{"formula": "CaBr₂Cl₂", "sg": "P1̄, No. 2", "xc": "rVV10", "remark": "doubtful: it includes the strain energy of another functional's geometry", "CaCl₄–CaBr₄ mixing energy (P1̄ endmembers as reference) [meV atom⁻¹]": -6.652}
{"formula": "InPS₃Se", "sg": "P1, No. 1", "case": "uniaxial strain ε = +3% along [001]", "xc": "DFT-PBEsol", "cell volume per atom [A^3/atom]": 25.1}
{"formula": "TiNbWAl₉", "sg": "Fmm2, No. 42", "xc": "HSEsol", "cell volume per atom [A^3/atom]": 15.1}
{"formula": "LaMoN₃", "sg": "Pmc2₁, No. 26", "case": "uniaxial strain ε = +0.8% along [010]", "xc": "DFT (LDA)", "theoretical direct band gap [eV]": 1.494}
{"formula": "InGaSTe₂", "sg": "Cc, No. 9", "case": "(001) plane strained biaxially by -1%", "xc": "DFT-PBEsol", "remark": "doubtful", "ε(0)": 13.6}
{"formula": "BaSnWO6", "sg": "P312", "case": "on the lattice of SrSnWO6", "xc": "DFT-r2SCAN", "theoretical bandgap [eV]": 2.84}
{"formula": "Ga₂AlP₂As", "sg": "P3̄m1, No. 164", "xc": "optB86b-vdW", "density of states within about 0.2 eV of the Fermi energy [states/eV per atom]": 0.436}
{"formula": "RbVCl₃", "sg": "P6₃/mmc, No. 194", "xc": "DFT (LDA)", "remark": "not the ground state", "cell volume per atom [A^3/atom]": 22.6, "experiment": "volume 25.77 Å³/atom (diffraction)"}
{"formula": "ScInS₂", "sg": "P6₃/mmc, No. 194", "xc": "DFT-r2SCAN", "hole effective mass (harmonic mean over directions) [mₑ]": 0.298}
{"formula": "MgZn₃Se₂STe", "sg": "Pm, No. 6", "xc": "DFT-r2SCAN", "average distance from Se to its 4 nearest neighbors [angstrom]": 2.498, "average distance from S to its 4 nearest neighbors [angstrom]": 2.418}
{"formula": "In₃Al₄P₄As₃", "sg": "R3m, No. 160", "case": "at 4 gigapascals", "xc": "DD-r2SCANH", "theoretical direct band gap [eV]": 2.273}
{"formula": "LaAgAs", "sg": "P6₃/mmc, No. 194", "xc": "PET-MAD-S 1.6 (machine-learned potential)", "elastic tensor component C44 [GPa]": 31.71, "Poisson's ratio from the Hill-averaged bulk and shear moduli": 0.327, "longitudinal acoustic velocity (polycrystalline average) [km s⁻¹]": 3.758, "vt (polycrystal) [km s⁻¹]": 1.906, "elastic-constant Debye temperature TD [K]": 220.5}
{"formula": "ordered LiTe₀.₅S₁.₅", "sg": "Cc, No. 9", "xc": "DFT-PBEsol", "lowest q = 0 optical phonon frequency ν_opt (minus sign if imaginary) [cm-1]": 77.25, "orientationally averaged electronic relative permittivity εr,∞": 10.30, "directionally averaged long-wavelength refractive index": 3.209}
{"formula": "SrGe₄Se₅", "sg": "Immm, No. 71", "xc": "DFT-r2SCAN", "conduction-band effective mass [mₑ]": 0.14}
{"formula": "vacancy-ordered double perovskite Cs2ZrBr6", "sg": "Fm-3m", "case": "on the lattice of Rb2ZrBr6", "xc": "r2SCAN+D3(BJ)", "lowest q = 0 optical phonon frequency ν_opt (minus sign if imaginary) [cm-1]": 40.28, "orientationally averaged electronic relative permittivity εr,∞": 3.550, "directionally averaged long-wavelength refractive index": 1.884, "optical birefringence (extraordinary minus ordinary)": 0.000}
{"formula": "K₂CdCl₄", "sg": "C2/m, No. 12", "xc": "DFT (LDA)", "remark": "doubtful: it relaxed to a cell whose proportions differ from the given one's by over 8%", "theoretical bandgap [eV]": 3.40}